ordered Ge0.1Si0.9 in Cm (uniaxial [010] strain of -2%) was studied in PBEsol (remark: doubtful: the gap is so narrow that the bands may be inverted), where its hole effective mass (harmonic mean over directions) equals 0.210 m₀.
Sr2SCl2 in Ibam was studied in PBE, where its mean atomic volume equals 33.9 Å^3/atom.
AgCuAl2 in P-6m2 (-1.5% (0001) biaxial strain, out-of-plane dimension fixed) was studied in EAM (force field) (remark: doubtful: it relaxed to a cell whose proportions differ from the given one's by over 8%), where its strain energy equals 6.090 meV atom⁻¹ and its mean in-plane stress σ∥ (positive = tensile) equals -4.283 GPa.
Within LDA, InB2P3 in Fmm2 is found to have a formation energy from the elements of 0.24 eV per atom.
Within PBE+U, LuScFe2O6 in P1 is found to have a mean atomic volume of 11.8 Å^3/atom.
W2MoO9 in P-3m1 (+2.4% biaxial strain parallel to (11-20)) was studied in PBEsol, where its mean atomic volume equals 14.1 Å^3/atom.
Within PBEsol, ZrGe2Si3N8 in C2 is found to have a mean bond length between the Zr site and its 4 nearest neighbours of 2.020 Å.
Within RPBE, a sheet of WSSe (uniaxial strain εyy = +2%, y in-plane and ⊥ shortest lattice vector) is found to have a hole effective mass (harmonic mean over directions) of 0.416 m₀.
zuktamrurite (iron diphosphide) was studied in r2SCAN, where its lowest zone-centre optic mode frequency (negative when imaginary) equals 223.4 1/cm.
Fe5Co4Ni in P4/mmm (-0.5% biaxial strain parallel to (001)) was studied in PBEsol, where its net magnetic moment μ equals 2.12 μB per atom. Experiment gives unstrained Fe5Co4Ni (alloy, Im-3m) a saturation moment per atom of 2.126 μB (300 K, VSM saturation at room temperature).
Within HSE06, CsRbGeI6 in F-43m (on the lattice of CsRbSnI6) is found to have a theoretical band-gap energy of 0.26 eV.
Cu3Au-type Pt3In was studied in PBEsol, where its mean atomic volume equals 15.9 Å^3/atom. Measurements on it find a volume of 15.86 Å³/atom (diffraction).
ordered Cs0.5Rb0.5MgCl3 in P-6m2 (-3% biaxial strain parallel to (0001)) was studied in GW (G0W0@PBE), where its theoretical minimum vertical band gap equals 7.720 eV.
ordered W0.5Mo0.5Se2 in P-3m1 (-1.5% biaxial strain parallel to (0001)) was studied in HSE06@PBE, where its theoretical minimum vertical band gap equals 2.094 eV. When unstrained W0.5Mo0.5Se2 (alloy, P63/mmc) is measured, the smallest direct gap is 1.6 eV (80 K, reflectance).
Within PBEsol, InBi in F-43m is found to have a mass density of 7.078 g/cc, a mean nearest-neighbor separation of 2.911 Å, an a of 6.723 Å and a minimum distance from Bi to any other atom of 2.911 Å.
WTiO4 in Pmmm (+3% biaxial strain in the (100) plane, other dimensions held) was studied in PBEsol, where its density of electronic states g(E) within roughly 0.4 eV on either side of the Fermi level equals 0.450 states/eV per atom, its strain energy equals 31.39 meV atom⁻¹ and its mean in-plane stress σ∥ (positive = tensile) equals 14.74 GPa.